| Compound | Space group | System | Method | Remark | Result | experiment |
|---|---|---|---|---|---|---|
| NiIrRu2 | Pmm2, #25 | - | LDA | - | electronic DOS in a window of about ±0.2 eV centered on the Fermi energy 1.164 states/eV per atom; Fermi-surface average of vF 3.517 10⁵ m/s | - |
| SnNbZr | I4/mmm, #139 | - | PET-OMat-S (machine-learned potential) | - | cell volume per atom 21 A^3/atom | - |
| YPO2F2 | P-4m2, #115 | - | HSE06 | - | computed energy band gap 0.0 eV | - |
| Sn3Pt3Zr2Hf | Amm2, #38 | - | BEEF-vdW | - | formation energy from the elements -0.7 eV/atom | - |
| AsPTe3 | P2/m, #10 | - | rVV10 | - | cell volume per atom 29 A^3/atom | - |
| La2ZnBaO5 | Immm, #71 | - | OFR2 | - | computed energy band gap 2.1 eV | La2ZnBaO5 (I4/mcm): optical gap 4.7 eV (roughly, from a Tauc plot for an indirect gap, at an unstated temperature, by diffuse reflectance, on a powder) |
| SnBaF6 | R-3m, #166 | -1% [11-20] uniaxial strain | HSE06 | - | cell volume per atom 15 A^3/atom | - |
| ordered Ge0.75Si0.25O2 | Pmmm, #47 | - | PBEsol | - | minimum optical phonon frequency ω_min at the Γ point (imaginary modes negative) 140.8 cm^-1; average κL at 300 K 34.31 W m-1 K-1; isotropic average of the lattice thermal conductivity tensor at 300 K in the absence of isotopic disorder 35.88 W m-1 K-1 | - |
| ordered AlP0.25As0.5Sb0.25 | P-4m2, #115 | - | r²SCAN | - | θD from elastic constants 396.1 K | - |
| Ge2Se | Cmcm, #63 | under 2 GPa | rVV10 | - | minimum optical phonon frequency ω_min at the Γ point (imaginary modes negative) 45.11 cm^-1 | - |
| Hg3Sb2Br2 | P-1, #2 | - | rVV10 | - | length of lattice vector a 4.711 Å; cell parameter along the b axis 6.527 Å; lattice parameter c 8.792 Å; mass density 6.734 g cm⁻³; average distance from each atom to its closest neighbor 2.683 Å; ⟨dNN⟩ for Br 2.622 Å | - |
| ordered GeS0.2Se0.4Te0.4 | R3m, #160 | - | HSE06 | - | electron band mass 0.23 m_e | - |
| chalcopyrite GaCuS2 | - | biaxially strained by +0.75% in the (001) plane | r2SCAN0 | - | computed energy band gap 3.1 eV | unstrained GaCuS2 (chalcopyrite, I-42d): band gap 2.4 eV (300 K) |
| PdNiIr4La4 | C2/m, #12 | - | HSE03 | - | computed energy band gap 0.0 eV | - |
| PbKCsF6 | P3m1, #156 | biaxially strained by -2% in the (0001) plane | PBEsol+D3 | - | total energy per atom referenced to zero strain 2.489 meV per atom; average in-plane stress (tensile positive) -1.013 GPa | - |
| SnS2 | I-42d, #122 | - | r2SCAN+rVV10 | doubtful: it relaxed to a cell whose proportions differ from the given one's by over 8% | formation energy from the elements -0.5 eV/atom | SnS2 (hexagonal, P-3m1): formation enthalpy -153.6 kJ/mol, or -0.5307 eV/atom (298.15 K) |